First-principles data

Ni6Al5Si (Cmmm, no. 65) by optB86b-vdW -> density of states within about 0.4 eV of the Fermi level 0.382 states/eV per atom
NpAlGa (P3m1, no. 156) by PBEsol -> density of states within about 0.4 eV of the Fermi level 1.574 states/eV per atom, spin polarisation near the Fermi level 39.45 %, largest spin moment on one atom 3.186 μB, energy relative to the P6/mmm order with 20% unlike pairs -2.453 meV/atom
MnFe3Ni8 (Fmmm), +4.5% shear strain between [001] and [010] by HSE06 -> density of states within about 0.4 eV of the Fermi level 0.263 states/eV per atom, spin polarisation near the Fermi level -18.65 %, largest spin moment on one atom 3.820 μB
C14 TaCo2, (10-10) plane strained biaxially by +3.6%, remaining dimensions unchanged by r²SCAN -> density of states within about 0.4 eV of the Fermi level 1.456 states/eV per atom, energy relative to the unstrained cell 55.78 meV/atom, mean in-plane stress, positive in tension 18.59 GPa
Ti2Ru2CoCuAl2 (P-4m2), P-4m2 order with 33% unlike pairs by HSE06 -> density of states within about 0.4 eV of the Fermi level 0.268 states/eV per atom
UPd2Si2 (I4/mmm, no. 139), (001)-plane biaxial strain: +2.4% by LDA+SOC -> density of states within about 0.4 eV of the Fermi level 1.415 states/eV per atom, largest spin moment on one atom 1.440 μB, largest orbital moment on one atom, in size 2.546 μB [expt.: unstrained UPd2Si2 (I4/mmm): ordered moment 1.96 μB (powder, for U, 4.2 K, neutron diffraction)]
USn3 (P4/mmm), +1.5% biaxial strain in the (110) plane by PBEsol -> density of states within about 0.4 eV of the Fermi level 1.658 states/eV per atom, energy relative to the unstrained cell 5.503 meV/atom, mean in-plane stress, positive in tension 2.369 GPa
Co2AgS4 (Fd-3m), at 2.5 GPa by MS1 -> density of states within about 0.4 eV of the Fermi level 0.406 states/eV per atom
Cr2AgCu (P4/mmm, no. 123) by HSE12 (remark: doubtful: it relaxed to a cell whose proportions differ from the given one's by over 8%) -> density of states within about 0.4 eV of the Fermi level 0.306 states/eV per atom, largest spin moment on one atom 4.054 μB
HfVSi4C6 (Cm, no. 8) by PBEsol -> density of states within about 0.4 eV of the Fermi level 0.282 states/eV per atom, spin polarisation near the Fermi level 47.84 %, largest spin moment on one atom 0.711 μB
PtAu15 (P-6m2, no. 187) by LDA -> density of states within about 0.4 eV of the Fermi level 0.335 states/eV per atom
Ga7N2As3Sb2 (R3m), at 1 GPa by PBEsol -> density of states within about 0.4 eV of the Fermi level 0.160 states/eV per atom
CrPd8 (I4/mmm, no. 139), AFM, alternating (101) planes by r²SCAN -> density of states within about 0.4 eV of the Fermi level 1.274 states/eV per atom, largest spin moment on one atom 3.224 μB
Mo5Ge3 (I4/mcm, no. 140), +0.75% uniaxial deformation along [001] by HISS -> density of states within about 0.4 eV of the Fermi level 0.478 states/eV per atom
La6As2SbBi3 (C2/m), +2% biaxial strain in the (010) plane by TM -> density of states within about 0.4 eV of the Fermi level 0.227 states/eV per atom
Ba3CaGe2O9 (P-3m1) by r²SCAN -> density of states within about 0.4 eV of the Fermi level 0.717 states/eV per atom
Y5Sn3N8 (R-3m, no. 166) by PBEsol -> density of states within about 0.4 eV of the Fermi level 0.435 states/eV per atom, shear modulus (Hill average) 72.64 GPa, Young's modulus (Hill average) 186.0 GPa, elastic constant C11 235.1 GPa, elastic constant C12 75.95 GPa, elastic constant C13 98.13 GPa
AuCu3-type UPb3 (Pm-3m) by mBEEF -> density of states within about 0.4 eV of the Fermi level 1.865 states/eV per atom, largest spin moment on one atom 2.781 μB [expt.: ordered moment 1.7 μB (polycrystal, for U, 4.2 K, powder neutron diffraction)]
Ag3AlF8 (C222, no. 21) by PBEsol -> density of states within about 0.4 eV of the Fermi level 0.512 states/eV per atom
MnAu5Al (P4/mmm, no. 123) by LDA (VWN) -> density of states within about 0.4 eV of the Fermi level 0.399 states/eV per atom, largest spin moment on one atom 4.106 μB
MnNi2 (C2/m), +0.75% uniaxial strain along [010] by PBEsol -> density of states within about 0.4 eV of the Fermi level 1.173 states/eV per atom, largest spin moment on one atom 2.745 μB, energy relative to the unstrained cell 0.350 meV/atom, uniaxial stress, positive in tension 1.610 GPa
Ru2In3Pb (Fmmm) by rev-vdW-DF2 -> density of states within about 0.4 eV of the Fermi level 0.582 states/eV per atom
Ni3GeSi2 (Pmm2, no. 25), sheared by +4.5% between the [001] and [100] axes by LAK -> density of states within about 0.4 eV of the Fermi level 0.280 states/eV per atom
full-Heusler HfCo2Sn by PBEsol -> density of states within about 0.4 eV of the Fermi level 0.545 states/eV per atom, spin polarisation near the Fermi level -15.55 %, largest spin moment on one atom 1.018 μB, magnetocrystalline anisotropy (positive for an easy axis) 0.000 meV/atom, magnetocrystalline anisotropy per volume (positive for an easy axis) 0.000 MJ/m³, orbital moment of the most magnetic element 0.062 μB